According to DFT (LDA), P incorporated on the S sublattice (PS) (next to 4 Zn) in MgZn₂S₃ [P31m] (1 in 18) (remark: doubtful: the moment doesn't fit the electron count, so bands are partly filled on this k-mesh) has a theoretical largest spacing between adjacent energy levels near the Fermi level of 2.197 eV and a theoretical highest occupied to lowest unoccupied eigenvalue gap of 0.000 eV.

According to r²SCAN50, Si incorporated on the Al sublattice (SiAl) in SrAl₂P₂ [P6₃/mmc] (1 in 12) (remark: doubtful) has a theoretical largest spacing between adjacent energy levels near the Fermi level of 0.611 eV, a net magnetic moment of the simulation cell (spin only) of 0.500 μ_B and a largest on-site spin moment of 0.024 μ_B.

According to DFT (r2SCAN), potassium lanthanum sulfide (KLaS₂) [R-3m] has a theoretical largest spacing between adjacent energy levels near the Fermi level of 3.019 eV and a theoretical highest occupied to lowest unoccupied eigenvalue gap of 3.019 eV. Experiment gives KLaS2 (R-3m) a band gap of 3.82 eV (doped, band edge in photoluminescence excitation).

At the PBE0 level, In₅Al₂Sb₇ [P1] shows a theoretical largest spacing between adjacent energy levels near the Fermi level of 1.554 eV and a theoretical highest occupied to lowest unoccupied eigenvalue gap of 1.554 eV.

According to hybrid DFT (HSE06), Rb₂SnAs₂ [Ibam] has a theoretical largest spacing between adjacent energy levels near the Fermi level of 1.490 eV and a theoretical highest occupied to lowest unoccupied eigenvalue gap of 1.490 eV.

According to CAM-B3LYP, Y substituting for Hf in tetragonal SrHfO3 [I4/mcm] (1 in 6) (remark: doubtful: the cell's symmetry or starting geometry may have kept it from a lower structure) has a theoretical largest spacing between adjacent energy levels near the Fermi level of 4.909 eV, a theoretical highest occupied to lowest unoccupied eigenvalue gap of 0.000 eV and a largest on-site spin moment of 0.241 μ_B. In experiments on undoped SrHfO3 (cubic perovskite, Pm-3m), the band gap is 6.1 eV.

At the MS0 level, N incorporated on the O sublattice (NO) in Mg₂HfO₄ [Fd-3m] (12.5% N) shows a theoretical largest spacing between adjacent energy levels near the Fermi level of 3.357 eV and a theoretical highest occupied to lowest unoccupied eigenvalue gap of 0.000 eV.

According to DD-PBE0, Ca substituting for La in Sr2LaTaO6 [P21/c] (1 in 4) has a theoretical largest spacing between adjacent energy levels near the Fermi level of 5.062 eV, a theoretical highest occupied to lowest unoccupied eigenvalue gap of 0.665 eV, a net magnetic moment of the simulation cell (spin only) of 1 μ_B and a largest on-site spin moment of 0.270 μ_B.

At the hybrid DFT (HSE06) level, Ba incorporated on the La sublattice (BaLa) in low-temperature orthorhombic La₂NiO₄ (25% Ba) shows a theoretical largest spacing between adjacent energy levels near the Fermi level of 1.417 eV, a theoretical highest occupied to lowest unoccupied eigenvalue gap of 1.417 eV, a net magnetic moment of the simulation cell (spin only) of 3 μ_B and a largest on-site spin moment of 1.625 μ_B. Experimentally, undoped La2NiO4 (Cmce) has a band gap of 4.0 eV (charge-transfer gap from optical and X-ray absorption spectra).

According to DFT (r2SCAN), Ge₈S₃Te₅ [Cm] has a theoretical largest spacing between adjacent energy levels near the Fermi level of 0.624 eV and a theoretical highest occupied to lowest unoccupied eigenvalue gap of 0.624 eV.

At the DD-r²SCANH level, LaInF6 [Fm-3m] shows a theoretical largest spacing between adjacent energy levels near the Fermi level of 11.99 eV and a theoretical highest occupied to lowest unoccupied eigenvalue gap of 11.99 eV.

According to DFT-PBEsol, Cl substituting for Br in Li5NBr2 [Immm] (1 in 8) has a theoretical largest spacing between adjacent energy levels near the Fermi level of 2.169 eV and a theoretical highest occupied to lowest unoccupied eigenvalue gap of 2.169 eV.

According to N12, Cd incorporated on the Ga sublattice (CdGa) in B1 gallium mononitride (1 in 27) has a theoretical largest spacing between adjacent energy levels near the Fermi level of 0.714 eV and a theoretical highest occupied to lowest unoccupied eigenvalue gap of 0.000 eV. Measurements on undoped GaN (hexagonal) find a band gap of 3.4 eV (298 K, direct, approximate).

At the DFT (LDA) level, Na₂PbMnCl₆ [R3] shows a theoretical largest spacing between adjacent energy levels near the Fermi level of 2.229 eV and a theoretical highest occupied to lowest unoccupied eigenvalue gap of 2.229 eV.

At the hybrid DFT (HSE06) level, a neutral H vacancy (1-fold site) in Rb3MnH5 [I4/mcm] (36-atom cell) (remark: not the ground state; doubtful: the run may have ended in a false, metastable or unconverged electronic or spin state) shows a theoretical largest spacing between adjacent energy levels near the Fermi level of 1.922 eV, a theoretical highest occupied to lowest unoccupied eigenvalue gap of 1.325 eV and a net magnetic moment of the simulation cell (spin only) of 19 μ_B.

According to hybrid DFT (HSE06), ZnN6 [C2] has a theoretical largest spacing between adjacent energy levels near the Fermi level of 5.009 eV and a theoretical highest occupied to lowest unoccupied eigenvalue gap of 5.009 eV.

At the DD-RSH-CAM level, SrBiO₃ [C2/c] shows a theoretical largest spacing between adjacent energy levels near the Fermi level of 1.739 eV and a theoretical highest occupied to lowest unoccupied eigenvalue gap of 1.739 eV.

According to DFT (r2SCAN), Co incorporated on the Fe sublattice (CoFe) in calcite-type iron(III) borate [R-3c] (1 in 8) has a theoretical largest spacing between adjacent energy levels near the Fermi level of 0.891 eV and a theoretical highest occupied to lowest unoccupied eigenvalue gap of 0.000 eV.

At the hybrid DFT (HSE06) level, Cu₂MoTe₄ [I-4] shows a theoretical largest spacing between adjacent energy levels near the Fermi level of 0.800 eV and a theoretical highest occupied to lowest unoccupied eigenvalue gap of 0.800 eV.

According to DFT-PBEsol, Ge incorporated on the Mo sublattice (GeMo) in barium molybdate(VI) (BaMoO₄) [C2/c] (1 in 4) has a theoretical largest spacing between adjacent energy levels near the Fermi level of 3.539 eV and a theoretical highest occupied to lowest unoccupied eigenvalue gap of 0.037 eV. When BaMoO4 (I41/a) is measured, the optical gap is 4.43 eV (at an unstated temperature, by optical absorption, on a single crystal).

At the r²SCAN0 level, a neutral F-site vacancy (VF) (12-fold site) in Ba₂CuF₆ [Cmce] (36-atom cell) (remark: doubtful) shows a theoretical largest spacing between adjacent energy levels near the Fermi level of 3.009 eV.

According to hybrid DFT (HSE06), Ru incorporated on the Sn sublattice (RuSn) in kesterite copper zinc tin sulphide (1 in 4) has a theoretical largest spacing between adjacent energy levels near the Fermi level of 1.267 eV and a theoretical highest occupied to lowest unoccupied eigenvalue gap of 1.267 eV.

At the DD-RSH-CAM level, a neutral Ba-on-Zn antisite (BaZn) in Ba₃ZnO₄ [R-3c] (32-atom cell) shows a theoretical largest spacing between adjacent energy levels near the Fermi level of 4.703 eV and a theoretical highest occupied to lowest unoccupied eigenvalue gap of 4.703 eV.

According to hybrid DFT (HSE06), Pb substituting for Rh in ScZnRhO4 [Imma] (1 in 4) has a theoretical largest spacing between adjacent energy levels near the Fermi level of 0.469 eV, a theoretical highest occupied to lowest unoccupied eigenvalue gap of 0.433 eV, a net magnetic moment of the simulation cell (spin only) of 1 μ_B and a largest on-site spin moment of 0.193 μ_B.

According to rVV10, Lu incorporated on the Hf sublattice (LuHf) (site 2 of 3) in Hf₃ZrS₅Se₃ [P3m1] (1 in 9) (remark: doubtful) has a theoretical largest spacing between adjacent energy levels near the Fermi level of 0.246 eV.

According to hybrid DFT (HSE06), Cu incorporated on the Cd sublattice (CuCd) (site 2 of 3) in Cd₃ZnSe₂Te₂ [Pm] (1 in 12) has a theoretical largest spacing between adjacent energy levels near the Fermi level of 1.366 eV and a theoretical highest occupied to lowest unoccupied eigenvalue gap of 0.000 eV.

According to r²SCAN+D3(BJ), Br incorporated on the Se sublattice (BrSe) (next to 1 Mo and 2 Re) in a sheet of TaMoReSe₆ (1 in 18) (remark: doubtful) has a theoretical largest spacing between adjacent energy levels near the Fermi level of 0.517 eV.

According to hybrid DFT (HSE06), Ni incorporated on the Cu sublattice (NiCu) in CaScCuSe₃ [Cmcm] (1 in 6) (remark: doubtful: the cell isn't fully relaxed) has a theoretical largest spacing between adjacent energy levels near the Fermi level of 1.429 eV, a theoretical highest occupied to lowest unoccupied eigenvalue gap of 1.429 eV, a net magnetic moment of the simulation cell (spin only) of 1 μ_B and a largest on-site spin moment of 0.937 μ_B.

According to DFT (r2SCAN), SrY₂F₈ [P4/mmm] has a theoretical largest spacing between adjacent energy levels near the Fermi level of 7.535 eV and a theoretical highest occupied to lowest unoccupied eigenvalue gap of 7.535 eV.

According to DFT-PBEsol, Co incorporated on the Fe sublattice (CoFe) in a sheet of YFeF₆ (16.7% Co) (remark: doubtful) has a theoretical largest spacing between adjacent energy levels near the Fermi level of 0.925 eV.

At the SOGGA level, N substituting for O (site 3 of 3) in La2CrO6 [C2/c] (1 in 24) (remark: doubtful) shows a theoretical largest spacing between adjacent energy levels near the Fermi level of 0.876 eV. In experiments on undoped La2CrO6 (C2/c), the band gap is 2.39 eV (powder, diffuse reflectance absorption edge).

According to HISS, Se incorporated on the Al sublattice (SeAl) in aluminium oxide (Al₂O₃) [Pbcn] (1 in 16) has a theoretical largest spacing between adjacent energy levels near the Fermi level of 2.925 eV, a theoretical highest occupied to lowest unoccupied eigenvalue gap of 2.925 eV, a net magnetic moment of the simulation cell (spin only) of 1 μ_B and a largest on-site spin moment of 0.310 μ_B. As measured, undoped Al2O3 (phase not stated) has a band gap of 8.7 eV.